Calculated properties

With PET-OMat-S (machine-learned potential), we obtain for orthorhombic Co-Au-Ag compound CoAuAg2 [Pmm2, #25] a G_Hill of 29.40 GPa, a Hill-averaged Young's modulus of 81.12 GPa, a ν_VRH of 0.380, a longitudinal wave speed cL in a polycrystal of 3.553 km/s, a transverse acoustic velocity vT in polycrystalline form of 1.565 km/s and a θD from the mean sound velocity of 207.4 K.
Calculations on monoclinic BiSbSTe2 [Pm, #6] with B3LYP yield a computed VBM–CBM gap of 1.05 eV.
With MACE-MPA-0 (machine-learned potential), we obtain for rhombohedral Ag-Cu-Co-Sn compound Ag3Cu2CoSn2 [R3m, #160] a volume of 16.9 A^3/atom.
With r2SCAN meta-GGA, we obtain for rock-salt BN a computed VBM–CBM gap of 1.28 eV. In experiments on BN (phase not stated), the band gap is 6.4 eV (300 K, indirect).
Calculations on AlGa2P3 [Cc] with DFT-LDA yield an average distance from the Al site to its 4 nearest neighbors of 2.348 Å.
With SCAN, we obtain for rhombohedral Bi2FeAlO6 (bismuth iron aluminum oxide) [R3, #146] (+2.4% uniaxial strain along [1-100]) (remark: not the ground state) a max. atomic spin moment ms of 4.094 Bohr magnetons.
With revPBE, we obtain for cubic HfPbO3 [Pm-3m, #221] a computed VBM–CBM gap of 2.49 eV. Measurements on HfPbO3 (perovskite, Pbam) find a band gap of 3.4 eV (optical measurement).
With DFT (PBE), we obtain for orthorhombic Ga4In4Se6TeS [Amm2, #38] an electronic density of states near the Fermi level (within about 0.4 eV) of 0.054 states/eV per atom.
Calculations on Zn3SSe2 [P-3m1] with r2SCAN meta-GGA yield a density of 5.970 g/cc, an average nearest-neighbor distance of 2.603 Å, a lattice constant a of 3.695 Å, a c of 9.084 Å and an average distance from the Zn site to its 6 nearest neighbors of 2.616 Å.
With DFT (PBE), we obtain for tetragonal MoW3GeSi7 [I4mm, #107] an electronic density of states near the Fermi level (within about 0.4 eV) of 0.156 states/eV per atom.
Calculations on orthorhombic Nb4CN3 [Cmmm, #65] (+3% shear strain between [001] and [100]) with DFT (PBE) yield a computed VBM–CBM gap of 0.00 eV.
Calculations on monoclinic PbSiGe2 [P2, #3] with PET-OMat-S (machine-learned potential) yield a wavenumber of the lowest-lying optical phonon at the Brillouin zone centre (negative if imaginary) of 26.92 1/cm.
Calculations on orthorhombic ZrO2 (zirconium oxide) [Pbcn, #60] with DFT (PBEsol) yield a hole effective mass (harmonic mean over directions) of 2.748 m_e.
Calculations on rhombohedral HfTi3CN3 [R3m, #160] with PET-MAD-S 1.6 (machine-learned potential) (remark: without LO-TO splitting) yield a top zone-centre optical mode of 609 1/cm.
Calculations on monoclinic Si8C7Ge [Pm, #6] (+1% biaxial strain in the (100) plane) with DFT (PBEsol) yield an electronic density of states near the Fermi level (within about 0.4 eV) of 0.079 states/eV per atom, a total energy per atom referenced to zero strain of 2.382 meV per atom and a mean in-plane stress (negative in compression) of 3.790 GPa.
With LAK, we obtain for rhombohedral Ni-Zn compound NiZn [R-3m, #166] a volume of 12.4 A^3/atom. When NiZn (Pm-3m) is measured, the volume is 12.30 Å³/atom (diffraction).
Calculations on orthorhombic NbZrCN [Pmm2, #25] with PET-OMat-S (machine-learned potential) yield a volume of 12.2 A^3/atom.
With DFT-LDA, we obtain for rhombohedral LiICl2 [R-3m, #166] a density of 2.956 g/cc, an average nearest-neighbor distance of 2.312 Å, a lattice constant a of 6.469 Å, a c of 9.518 Å and an average distance from the Li site to its 8 nearest neighbors of 3.448 Å.
With DFT-LDA, we obtain for In [I-43d] (-1% biaxial strain in the (001) plane) a total energy per atom referenced to zero strain of 1.391 meV per atom and a mean in-plane stress (negative in compression) of -0.641 GPa.
Calculations on CuSe [Fm-3m] with revTPSS yield a volume of 16.3 A^3/atom. In experiments on CuSe (P63/mmc), the volume is 19.31 Å³/atom (diffraction).
Calculations on Pb2TiSnO6 [P4mm] with rVV10 yield a c33 of 52.08 GPa and a c44 of 38.09 GPa.
Calculations on SnSi2Ge3 [Imm2] (-1.2% biaxial strain in the (001) plane) with DFT (PBE) yield a total energy per atom referenced to zero strain of 2.696 meV per atom and a mean in-plane stress (negative in compression) of -1.497 GPa.
With r2SCAN meta-GGA, we obtain for ZnSiN2 [P3m1] a hole effective mass (harmonic mean over directions) of 0.728 m_e.
Calculations on trigonal Pb3Ge5 (lead germanide) [P3m1, #156] with RPBE (remark: doubtful: it includes the strain energy of another functional's geometry) yield a formation energy from the elements of 0.24 eV per atom.
Calculations on rhombohedral GaAl3O6 (gallium aluminum oxide) [R-3, #148] (+2% biaxial strain in the (0001) plane, other dimensions held) with PBE0@PBE yield a computed minimum direct energy gap of 6.471 eV. Experimentally, GaAl3O6 (alloy, R-3c) has a band gap of 7.88 eV (film, XPS energy-loss onset).
Calculations on Hf3Nb5N8 [Fmm2] (+1.5% biaxial strain in the (001) plane) with MACE-MPA-0 (machine-learned potential) yield a total energy per atom referenced to zero strain of 8.978 meV per atom and a mean in-plane stress (negative in compression) of 8.483 GPa.
With DFT (PBEsol), we obtain for trigonal Ru-Co-Ni compound RuCo2Ni [P3m1, #156] a total magnetic moment per atom of 0.78 Bohr magnetons per atom.
With PBE+U, we obtain for hexagonal Gd-Rh-Cd compound Gd10RhCd3 [P63/mmc, #194] a max. atomic spin moment ms of 7.110 Bohr magnetons.
Calculations on MnFeOS [R3m] with PET-OMat-S (machine-learned potential) yield a volume of 14.3 A^3/atom.
Calculations on tetragonal NbO2 (niobium oxide) [I41/amd, #141] with DFT (PBEsol) yield an electronic density of states near the Fermi level (within about 0.2 eV) of 0.246 states/eV per atom.
Calculations on tetragonal TiNbB2 (titanium niobium boride) [P4/mmm, #123] (on the lattice of TiNbC2) with PET-MAD-S 1.6 (machine-learned potential) yield a c44 of 132.3 GPa, a ν_VRH of 0.232, a longitudinal wave speed cL in a polycrystal of 8.821 km/s, a transverse acoustic velocity vT in polycrystalline form of 5.209 km/s and a θD from the mean sound velocity of 777.9 K.
With r2SCAN meta-GGA, we obtain for VRuSi [F-43m] a formation energy from the elements of -0.31 eV per atom.